Fe2WCSn (space group #123) | r²SCAN+rVV10 | average volume per atom 13 Å3/atom
SrAs2Se3S (space group P1), P1 order with 59% unlike pairs | MN15 | computed band gap 3.2 eV
1T-niobium diselenide, uniaxial strain ∥ [1-100]: -2.4% | rVV10 | average volume per atom 22 Å3/atom; vs experiment: unstrained NbSe2 (P-6m2): volume = 22.24 Å³/atom (diffraction)
CH7N7O4 (space group #7), -1% (001) biaxial strain | HISS (remark: doubtful) | average electron effective mass 5.64 mₑ
Ta5Ti2 (space group #139) | GAM | electronic density of states near the Fermi level (within about 0.2 eV) 1.714 states/eV per atom
CrNi12Sn3 (space group P4/mmm) | DFT-r2SCAN (remark: doubtful: it includes the strain energy of another functional's geometry) | ΔHf -0.1 eV per atom
InCu2BaSe3S (space group #8) | DFT-PBEsol | electronic density of states near the Fermi level (within about 0.2 eV) 0.359 states/eV per atom
RuW5Mo6 (space group #71), at the lattice parameters of Ta6W5Ru | DFT-PBEsol | computed band gap 0.0 eV
Na2PbGeO4 (space group #23), at the lattice parameters of PbAg2GeO4 | DFT-HSE06 | computed band gap 3.8 eV
PdCo3Fe (space group #1), Cm ordering | HSE12 | electronic density of states near the Fermi level (within about 0.4 eV) 0.229 states/eV per atom | spin polarisation near the Fermi level -17.08 % | maximum spin magnetic moment on a single atom 3.401 μ_B
Ni4HfS4 (space group #121), +0.5% (110) biaxial strain | DFT-r2SCAN | unit-cell parameter a 5.326 angstrom | c lattice constant 10.47 angstrom | ρ 6.058 g/cc | ⟨dNN⟩ 2.224 angstrom | minimum first-shell distance around Hf 2.392 angstrom | maximum distance from Hf to its first-shell neighbors 2.684 angstrom
Al7Cu2Co5 (space group #65) | DFT-PBEsol | ρ 6.206 g/cc | ⟨dNN⟩ 2.451 angstrom | unit-cell parameter a 4.061 angstrom | unit-cell parameter b 28.52 angstrom | c lattice constant 2.822 angstrom | average nearest-neighbor distance at the 8-coordinate Co site 2.463 angstrom
Ni2Au3Ca (space group #191) | DFT (LDA) | electronic density of states near the Fermi level (within about 0.2 eV) 0.636 states/eV per atom | maximum spin magnetic moment on a single atom 0.000 μ_B
AlGaSe3 (space group #36), uniaxial strain ∥ [001]: +2% | rev-vdW-DF2 | hole conductivity effective mass (directional harmonic mean) 0.669 mₑ | E_strained − E_unstrained 3.070 meV per atom | σ (uniaxial, tension positive) 2.125 GPa
Mo5V2 (space group #12) | DFT-PBEsol | ΔHf -0.1 eV per atom
W5Ti4 (space group #164) | PET-OMAD-S (machine-learned potential) | average volume per atom 16 Å3/atom